DFT results

Bi2TiAlO6 (Amm2) (+1% uniaxial strain along [010]) was studied in PBEsol, where its net spin moment equals 0.05 μ_B/atom.
CsTiBr₃ (P6₃/mmc, no. 194) (ε_biax = +2% in the (0001) plane) was studied in PBEsol (remark: doubtful: the k-mesh, or the interpolation on it, may be too coarse), where its net spin moment equals 0.28 μ_B/atom.
Within PBE, ordered FeSe₀.₅S₀.₅ (P-6m2, no. 187) (in the Ti₂SeS lattice) is found to have a net spin moment of 1.60 μ_B/atom.
Within r2SCAN, μ-Ta₇Fe₆ (ε_biax = +1.6% in the (0001) plane) is found to have a net spin moment of 0.76 μ_B/atom.
cubic GdAlO₃ was studied in PBE, where its net spin moment equals 1.40 μ_B/atom.
L10 NiFe was studied in PBEsol, where its net spin moment equals 1.58 μ_B/atom. Experimentally, Fe0.5Ni0.5 (alloy, Fm-3m) has a saturation moment per atom of 1.65 μB (magnetisation).
Within PBE, Cr₄Al₁₃As₄ (F-43m, no. 216) is found to have a net spin moment of 0.00 μ_B/atom.
Within PW91, PbMn₃V₄O₁₂ (Im-3, no. 204) is found to have a net spin moment of 0.95 μ_B/atom.
Within PBE, K6RhCrF12 (R-3m) is found to have a net spin moment of 0.15 μ_B/atom.
Within vdW-DF-cx, FeCr₂S₄ (Fd-3m, no. 227) (external pressure of 5 GPa) is found to have a net spin moment of 0.29 μ_B/atom. In the lab, FeCr2S4 (Fd-3m) shows a net moment of 0.269 μB/atom (at 4.2 K, by magnetometry, on a single crystal).
Within LDA (VWN), FePtNi₆ (Pmm2, no. 25) is found to have a net spin moment of 0.86 μ_B/atom.
Sr₂BiVO₆ (P4/mmm, no. 123) was studied in PBE (remark: not the ground state), where its net spin moment equals 0.09 μ_B/atom.
Within PBEsol, MnZnS2 (P-3m1) (remark: not the ground state) is found to have a net spin moment of 1.21 μ_B/atom.
Within HSE06, Cu2NiSe3 (P-6m2) (at 3 GPa) (remark: doubtful: the run may have ended in a false, metastable or unconverged electronic or spin state) is found to have a net spin moment of 0.25 μ_B/atom.
Within PBEsol, Ru₂Rh₃Co₃ (P3m1, no. 156) (ε_biax = +2% in the (0001) plane) is found to have a net spin moment of 0.78 μ_B/atom.
Within PBE+D3(BJ), PrBiTe₂Cl₂ (P4mm, no. 99) (uniaxially strained by +0.5% along [110]) is found to have a net spin moment of 0.33 μ_B/atom.